Q: What does DFT (r2SCAN) give for ScYAl2N4 (space group P4/mmm, No. 123) (remark: doubtful)?
A: The one-third of the trace of the high-frequency dielectric tensor is 7.542 and the long-wavelength refractive index n_∞ averaged over polarisation directions is 2.746.

Task: estimate the rev-vdW-DF2 result for GeSi5N8 (space group Pm).
Answer: calculated band gap 4.15 eV

Task: estimate the DFT-PBEsol result for vacancy-ordered double perovskite rubidium hexachlorotitanate (space group Fm-3m, No. 225).
Answer: static dielectric constant ε_0 8.0

Experiment gives BaNb3O6 (R3m) a volume of 13.19 Å³/atom (diffraction).
Task: estimate the DFT-PBEsol result for BaNb3O6 (space group R3m).
Answer: volume 12.2 Å3/atom